Calculated properties

At the PBE+D3(BJ) level, tetragonal SiS2 in I-42d (remark: without LO-TO splitting) shows a highest phonon wavenumber at q = 0 (without LO–TO splitting) of 549 cm-1. In experiments on SiS2 (bulk chain structure of edge-sharing tetrahedra, Ibam), the highest zone-centre phonon is 630 cm⁻¹ (Raman).